r²SCAN+rVV10 predicts that BaIrSn [P4/nmm] has a net spin moment of 0.00 μ_B/atom. r²SCAN+rVV10 gives a (101) slab of CoNiZnGa₅ intermetallic [Pmn2₁] (NSP calculation) a surface energy σ of 1.33 J/m^2. r²SCAN+rVV10 predicts that Tl5Te3 [I4/mcm] has a formation energy from the elements of -0.34 eV atom⁻¹. In the lab, Tl5Te3 (I4/mcm) shows a formation enthalpy of -173 kJ/mol (experimental value quoted from earlier work). DFT-r2SCAN gives Li₄Ba₃Si₂N₆ [C2/m] a net spin moment of 0.00 μ_B/atom.